First-principles data

Crystal	Symmetry	Case	measured	Method	Remark	Result
NiAg	R-3m	(11-20) plane strained biaxially by +2%	-	DFT (PBE)	-	out-of-plane strain normal to (11-20) -1.490 %
InBiS2	P-6m2	at 6 GPa	-	DFT (PBEsol)	-	mean atomic volume 23.8 Å³ per atom
Mg2Pb2SeTe3	Fmm2	-	-	GLLB-SC	doubtful	reciprocal of the direction-averaged inverse hole effective mass 0.614 m_0
trigonal potassium hexafluorogermanate	-	[0001] axis strained uniaxially by -0.5%	unstrained K2GeF6 (P-3m1): volume 14.13 Å³/atom (diffraction)	DFT (PBEsol)	-	mean atomic volume 14.1 Å³ per atom
LaYO3 (lanthanum yttrium oxide)	P3m1	(0001) plane strained biaxially by +2.4%	-	DFT (PBE)	-	lowest optical phonon frequency at Γ (imaginary shown as negative) 111.8 1/cm; average electronic part of the relative permittivity 4.645; n_avg (long-wavelength limit, mean over directions) 2.155; birefringence Δn (ne − no) -0.026
Si2CGe	Pm	-	-	PET-OMat-S (machine-learned potential)	-	mean atomic volume 15.7 Å³ per atom
Zn8S5Se3	P3m1	(0001) plane strained biaxially by -2%	-	DFT (r2SCAN)	-	mean atomic volume 20.1 Å³ per atom
Ir3MnN	Pm-3m	-	-	PET-OMat-S (machine-learned potential)	not the ground state	Hill-averaged shear modulus GH 75.09 GPa; E_Hill 202.6 GPa; second-order elastic constant C11 343.1 GPa; second-order elastic constant C12 164.3 GPa; second-order elastic constant C44 66.82 GPa; ν (Hill average) 0.349
InSbSe2Te	-	2D slab	-	DFT (PBEsol)	doubtful	electron affinity χ 4.76 eV
ZrTaNbN3	Imm2	-	-	DFT (r2SCAN)	-	longest N bond length in the first coordination shell 2.391 Å
IrPtSi2	Pmn21	+0.5% uniaxial strain along [100]	-	DFT (PBEsol)	-	DOS within ~0.2 eV of EF 0.131 states/eV per atom
W2Mo2Se7Te	P3m1	(0001) plane strained biaxially by +3%	-	GFN1-xTB (tight binding)	-	me* 1.06 m_0